DFT results

PET-OMat-S (machine-learned potential) gives AlGaNAs [P3m1] (+4.5% [1-100] uniaxial strain) an atomic volume of 17.4 A^3/atom.

PBEsol gives ordered Ga1.5Al0.5O3 [Cm] a reciprocal of the direction-averaged inverse hole effective mass of 4.178 m₀.

PBEsol gives TiO2 [P6422] ((0001) biaxial strain, ε = -2%) an atomic volume of 19.4 A^3/atom. Measurements on unstrained TiO2 (P42/mnm) find a volume of 10.40 Å³/atom (diffraction).

PBEsol gives AlGa2Sb3 [P3m1] ((10-10) biaxial strain, ε = +1%) (remark: doubtful: the gap is so narrow that the bands may be crossed or inverted) a calculated energy gap of 0.12 eV.

vdW-DF2 predicts that ZnZrH6 [R-3m] (at 5 GPa) (remark: doubtful) has a density of states within about 0.2 eV of the Fermi energy of 0.038 states/eV per atom.

r2SCAN gives V2MoHfO8 [P2] a density of states within about 0.4 eV of the Fermi energy of 0.510 states/eV per atom, a spin polarization near the Fermi level of 98.94 % and a maximum local spin moment of 1.346 Bohr magnetons.

PET-OMat-S (machine-learned potential) predicts that Sn2Cu2Ag3Pd [Pm] has a formation energy of -0.06 eV/atom.

PBE gives a free-standing 2D crystal of GeBi2Te4 a reciprocal of the direction-averaged inverse hole effective mass of 0.439 m₀.

Stillinger-Weber (force field) predicts that HgZnSSe [R3m] has an atomic volume of 23.8 A^3/atom.

r²SCAN+rVV10 gives Cu2Ru [Fm-3m] a calculated energy gap of 0.00 eV.

PBEsol+D3(BJ) gives ordered Ga0.5Al0.5N [R3m] (remark: without LO-TO splitting) a highest phonon wavenumber at q = 0 (without LO–TO splitting) of 728 cm-1.

PBEsol predicts that AlMg [Fd-3m] has an average Fermi velocity of 9.978 10⁵ m/s, a polarization-averaged intraband plasma energy of 10.21 eV and a ⟨ρλ⟩ (orientational average) of 6.270 10⁻¹⁶ Ω m².

HSE06@PBE gives ordered AlP0.5As0.5 [P3m1] ((0001) biaxial strain, ε = +1%) a calculated direct gap Eg,dir of 2.955 eV.

PBEsol predicts that Co2SiGe [Pmc21] has a formation energy of -0.38 eV/atom.

PBEsol gives Al6TiTa [C2/m] a formation energy of -0.37 eV/atom.

PBEsol gives RuSc2LaO6 [R3] ([0001]–[1-100] shear strain: +4.5%) a nearest-neighbor distance averaged over all atoms of 2.056 angstrom, a minimum first-shell distance around Ru of 2.010 angstrom and a maximum distance from Ru to its first-shell neighbors of 2.196 angstrom.

SCAN gives PdPtSi2 [Pmn21] (-3% [100] uniaxial strain) a density of states within about 0.2 eV of the Fermi energy of 0.268 states/eV per atom.

PBEsol predicts that AlGaInScO6 [R3] ((0001) biaxial strain, ε = +3%) (remark: doubtful) has an E_strain of 22.22 meV per atom.

rigid-ion Morse (force field) predicts that Sn2ZrBa3O9 [P4/mmm] has a polycrystalline shear modulus in the Voigt-Reuss-Hill approximation of 97.13 GPa, an E_Hill of 243.0 GPa, a polycrystalline Poisson's ratio ν (Hill average) of 0.251, a longitudinal wave velocity of the polycrystalline aggregate of 6.534 km/s, a transverse sound velocity vt of the polycrystalline aggregate of 3.767 km/s and a θD^el of 512.9 K.

r2SCAN gives a free-standing 2D crystal of ScTeCl (+3% equibiaxial in-plane strain) (remark: without LO-TO splitting) a highest phonon wavenumber at q = 0 (without LO–TO splitting) of 283 cm-1.

LDA gives AlInO3 [R32] (remark: doubtful) a reciprocal of the direction-averaged inverse hole effective mass of 1.676 m₀.

PET-OMat-S (machine-learned potential) predicts that TaTiSiGe [Pmm2] (+2% [010] uniaxial strain) has an E_strain of 0.884 meV per atom and a longitudinal stress in uniaxial tension (+) or compression (−) of 0.797 GPa.

PBEsol gives Ga2InScO6 [R3] (-3.6% [1-100] uniaxial strain) an E_strain of 10.38 meV per atom and a longitudinal stress in uniaxial tension (+) or compression (−) of -8.308 GPa.

PET-OMat-S+D3(BJ) (machine-learned potential) gives VNbO5 [Cm] ([010]–[100] shear strain: +6.75%) an E_strain of 4.201 meV per atom and a shear stress of 1.494 GPa.

PBEsol predicts that VCoN2 [R-3m] has a density of states within about 0.2 eV of the Fermi energy of 0.638 states/eV per atom, an average Fermi velocity of 2.594 10⁵ m/s, a spin polarization near the Fermi level of 24.57 % and a maximum local spin moment of 0.801 Bohr magnetons.

PBEsol gives LiBiO3 [R-3c] (-1% biaxial strain in the (0001) plane) an average electron effective mass of 0.55 m₀.

MEAM (force field) predicts that MnFeCo2 [P4/mmm] has a C44 of 122.9 GPa and a polycrystalline Poisson's ratio ν (Hill average) of 0.367.

PET-OMAD-S (machine-learned potential) gives B2NP [R3m] (remark: without LO-TO splitting) a highest phonon wavenumber at q = 0 (without LO–TO splitting) of 995 cm-1.

HSE06@PBE gives ordered SnS0.25Se0.5Te0.25 [Cm] (remark: doubtful: the gap is so narrow that the bands may be crossed or inverted) a calculated energy gap of 0.14 eV.

r2SCAN gives ordered In0.75Al0.25N [P3m1] a calculated direct gap Eg,dir of 0.632 eV.

MACE-MPA-0 (machine-learned potential) predicts that hcp Sc [P63/mmc] (+1.5% biaxial strain in the (10-10) plane) has an E_strain of 3.124 meV per atom and an average in-plane stress (tensile positive) of 1.346 GPa.

PET-OMAD-S+D3(BJ) (machine-learned potential) predicts that a free-standing 2D crystal of ScSb3Se2Te4 (+2.4% in-plane uniaxial strain perpendicular to the shortest lattice vector) has an E_strain of 2.372 meV per atom and a 2D uniaxial stress σ (positive in tension) of 1.090 N/m.